Calculated properties

| compound | space group | case | method | remark | total magnetic moment per atom [μ_B/atom] | measured |
|---|---|---|---|---|---|---|
| Fe3Ni | Cmmm | - | vdW-DF-cx | - | 1.92 | - |
| Fe5BPb2 | I4/mcm | - | r²SCAN | - | 1.67 | - |
| MnFe3Al4 | P4/mmm | - | HSE | doubtful: it relaxed to a cell whose proportions differ from the given one's by over 8% | 1.45 | - |
| Ce2NiRh5B2 | I4/mmm | - | r²SCAN | - | 0.09 | - |
| cubic K2OsBr6 | - | +2% uniaxial strain along [111], other dimensions held | HSE | - | 0.22 | - |
| Pt3Ni2 | P-1 | spins alternating (100) planes | r²SCAN | - | 0.00 | - |
| BiCoO3 | R3m | - | MS-B86bl | - | 0.00 | - |
| Fe3GaN | Cmcm | - | GGA-PBEsol | - | 0.88 | - |
| La2TbAg | I4/mmm | - | GGA-PBEsol | - | 1.52 | - |
| Co3Pt2PdNi6 | Pmm2 | - | r²SCAN | - | 0.97 | - |
| NbAu2Co | P4/mmm | - | HSE | doubtful: the cell isn't fully relaxed | 0.57 | - |
| VRh2Ga | I4/mmm | - | GGA-PBEsol | - | 0.06 | - |
| VCrPt6 | P4/mmm | +1.5% biaxial strain in the (001) plane | BEEF-vdW | - | 0.50 | - |
| Sc4Mn4PbSi3 | I4mm | spins ferromagnetic | r²SCAN | - | 0.81 | - |
| CrSbS4 | - | sheet | rev-vdW-DF2 | not the ground state | 0.44 | - |
| Mn3Sn2Se2 | R-3m | - | GGA-PBEsol | - | 0.75 | - |
| La2CrAlO6 | P4/mmm | on the lattice of Ac2CrAlO6 | r²SCAN | - | 0.30 | - |
| GaCoF6 | R-3 | - | WC | - | 0.50 | - |
| UAuSb2 | P4/nmm | - | GGA-PBEsol | not the ground state | 0.59 | saturation moment per atom = 0.2 μB (1.9 K, spontaneous magnetization) |
| Ba2RuZnO6 | Fm-3m | - | r²SCAN | not the ground state | 0.20 | - |
| ZrCrNb2C4 | C2/m | - | GGA-PBEsol | - | 0.22 | - |
| CdMoF6 | R-3 | +0.8% biaxial strain in the (0001) plane | WC | - | 0.25 | - |
| Mg3MnO4 | Pmmm | +0.8% biaxial strain in the (010) plane | GGA-PBEsol | - | 0.00 | - |
| BaGd2Se3 | C2/m | -0.8% biaxial strain in the (100) plane | r²SCAN | - | 0.00 | - |
| Ce3FeSn | Pm-3m | - | GGA-PBEsol | - | 0.22 | - |
| Mn3Fe3Co2Ni2 | P4mm | -2.25% biaxial strain in the (001) plane | GGA-PBEsol | doubtful | 0.67 | - |
| tetragonal MoO2 | - | -1.5% biaxial strain in the (110) plane | TM | - | 0.67 | - |
| ZrTiVSe6 | Cm | - | r²SCAN | - | 0.14 | - |
| MnCu5P | P4/mmm | - | r²SCAN | - | 0.66 | - |
| NiMoO4 | Cmcm | spins up-down-up-down | N12 | - | 0.00 | - |
| Li3NpSe4 | Fmmm | - | GGA-PBEsol | - | 0.25 | - |
| NbVO4 | Pmc2_1 | - | DFT-LDA | - | 0.34 | - |